Calculated properties

La3YO6 (space group No. 206) was studied in HSE06 with independent particles, at long wavelengths, where its Δn(ω→0) (IPA on HSE06 bands) equals 0.000 and its HSE06 independent-particle refractive index in the long-wavelength limit equals 1.90.
K5CuI4 (space group No. 139) was studied in DFT-HSE06, where its calculated Eg^dir equals 2.55 eV.
MoSi (space group No. 198) was studied in r2SCAN, harmonic, where its lowest zone-center optical phonon frequency from r2SCAN (imaginary modes shown as negative) equals 124 cm-1, its r2SCAN frequency of the highest-lying Γ phonon before the LO-TO correction equals 437 cm-1, its lowest cell-doubling phonon frequency (r2SCAN, negative if imaginary) equals 66 cm-1, its frequency of the most unstable phonon mode from r2SCAN (negative, or 0 if all modes are stable) equals 0 cm-1, its max. phonon freq. (r2SCAN) equals 437 cm-1 and its r²SCAN mean phonon frequency equals 244 cm-1.
Within DFT-r2SCAN, HfCoGa2 (space group No. 107) is found to have a width of the energy window where the principal components of Re ε differ in sign of 0.00 eV, a C* value in CIELAB colour space of 1, a lightness L* of 76, a CIE a* of 1, a yellowness (b*) of -1 and a smallest eigenvalue of the plasma frequency tensor of 0.94 eV.
Ca2SiSe4 (space group Pnma) was studied in DFT-r2SCAN, where its formation energy per atom equals -1.6 eV/atom.
Within GW (G₀W₀@r2SCAN), B1 CaPo (start: r²SCAN) is found to have a calculated band gap of 2.9 eV.
orthorhombic Sr2Si (space group Pnma) was studied in DFT-r2SCAN, where its bulk modulus equals 31 GPa.
Cu2GaAlSe4 (space group No. 82) was studied in strained cells' stresses (r2SCAN+rVV10), where its longitudinal (P-wave) modulus fed into AMSET equals 117 GPa.
Within r2SCAN+rVV10, the (210) face of BiRhS (space group No. 198) is found to have a surface energy σ of 1.2 J/m2.
Within r2SCAN+rVV10, CaNb6Sn6 (space group No. 191) is found to have a formation energy per atom of -0.3 eV/atom.
GaTi3N2 (space group No. 194) was studied in anisotropic Eliashberg theory in r2SCAN, where its anisotropic Eliashberg Tc with the r2SCAN functional (incl. SOC correction, if any) equals 5.9 K.
Within r2SCAN+rVV10, SbTe2Se6 (space group P-1) is found to have a volume of 31 A^3/atom.
Within r2SCAN+U, Pd4V2O9 (space group No. 165) is found to have a volume of 11 A^3/atom.
V2GaC MAX phase was studied in DFT-r2SCAN, where its mass density equals 6.48 g cm⁻³, its energy above the convex hull of competing phases equals -58 meV per atom, its E_coh equals 5.54 eV/atom and its Fermi-level density of states equals 0.58 per eV per atom. Experiment gives V2GaC (P63/mmc) a density of 6.39 g/cm³ (theoretical density from lattice parameters).
Zr2FeCo3 (space group No. 166) was studied in DFT-r2SCAN, where its net magnetization equals 0.9 Bohr magnetons per atom.
Ti3WC4 (space group No. 221) was studied in Ziman's formula (on r2SCAN's electron-phonon coupling, with PBEsol's spin-orbit correction), where its d ln ρe-ph/dT at T = 300 K (r2SCAN, SOC-corrected where applicable) equals 0.408 % per K.
The (100) face of Zr8O3N2 (space group No. 12) was studied in DFT-r2SCAN, where its work function Φ equals 4.0 eV.
Within DFT-HSE06, KPt2Se3 (space group No. 166) is found to have a calculated band gap of 1.6 eV.
Li3Nb3TeO12 (space group No. 1) was studied in DD-r2SCANH with spin-orbit coupling, where its Eg^dir − Eg (DD-r2SCANH) equals 0.24 eV.
Ag2MgGeO4 (space group No. 82) was studied in DFT-r2SCAN, where its net magnetization equals 0.0 Bohr magnetons per atom.
Within DFT-r2SCAN, Zr3ON (space group No. 148) is found to have a calculated band gap of 0.0 eV.
MgHg2Te3 (space group No. 44) was studied in r2SCANh, where its volume equals 35 A^3/atom.
Within r2SCAN+U, cubic RbNiF3 (space group Pm-3m) is found to have a volume of 14 A^3/atom. In experiments on RbNiF3 (P63/mmc), the volume is 14.09 Å³/atom (diffraction).
Within TASK, Cd4ZnTe5 (space group No. 160) is found to have a calculated band gap of 1.9 eV. In experiments on Cd4ZnTe5 (alloy, F-43m), the band gap is 1.57 eV (300 K, optical transmission cut-on).
Within the Boltzmann equation for a metal (on r2SCAN's electron-phonon coupling, with PBEsol's spin-orbit correction), Hf2Pd3Zn (space group No. 99) is found to have an electron λ_mfp (300 K, r2SCAN, any SOC correction applied) of 11.2 nm, a r2SCAN electron-phonon resistivity at 300 K, SOC-corrected where applicable of 24.19 uOhm cm, a 300 K resistivity of 8-nm-wide square nanowires from r2SCAN, corrected for spin-orbit interaction where applicable of 32.5 uOhm cm, a r2SCAN Drude scattering time τ of electrons at 300 K, including any SOC correction of 16.1 fs, a resistivity anisotropy ρ_max/ρ_min of 2.51 and an e-ph-limited resistivity at 300 K, minimised over current direction of 19.34 uOhm cm.
alpha-Cr (spin polarisation off) was studied in DFT-r2SCAN, where its formation energy per atom equals 0.3 eV/atom.
NaCdSn (space group No. 44) was studied in DFT-r2SCAN, where its volume equals 26 A^3/atom.
Within DFT-r2SCAN, BaLa4Cu4FeO13 (space group No. 83) is found to have a shear modulus G of 69 GPa and a Young's modulus (Y) of 178 GPa.
Within DFT-r2SCAN, Ba2Zn2ClF7 (space group No. 11) is found to have a formation energy per atom of -3.3 eV/atom.
Within r2SCAN+rVV10, LaRhI (space group No. 164) is found to have a phonon mean free path at 50% cumulative lattice thermal conductivity at 300 K (BTE, r2SCAN) of 16.0 nm and a r2SCAN BTE 4ph share of heat-carrying phonon scattering at T = 300 K of 7.7 %.
Within a photodiode's simulation (drift-diffusion, with HSE06's gap and carriers and r2SCAN+rVV10's spectrum), Ag2MgGeTe4 (space group No. 121) (wavelength: 780, thickness: 2000, diameter: 20, bias: 3, gap: HSE06, bands: hse06) is found to have a photodiode f_3dB of 18.68 GHz, a quantum efficiency under 780 nm illumination of 100 %, a bandwidth-efficiency product (BEP) of 18.68 GHz and a saturation current density J_sat of 1023.5 A/cm².
Within AMSET without the carriers' screening of phonons (r2SCAN's bands fitted to HSE06's, with spin-orbit coupling), K2SO3 (space group No. 164) is found to have a POP share of the total electron scattering rate at 600 K (pure crystal) of 95 %, an AMSET peak σS² along the most favourable axis divided by σS² along the least favourable axis at equal n-type doping and 600 K of 1.5, a maximum n-type power factor along the best axis at 600 K (AMSET) of 1.3 μW/(cm K²), an electron conductivity σn at 600 K (10¹⁹ electrons/cm³, AMSET) of 0.00 S/cm and an AMSET carrier mobility at an n-type doping level of 10¹⁹ cm⁻³ and T = 600 K of 0.0 cm2/V·s.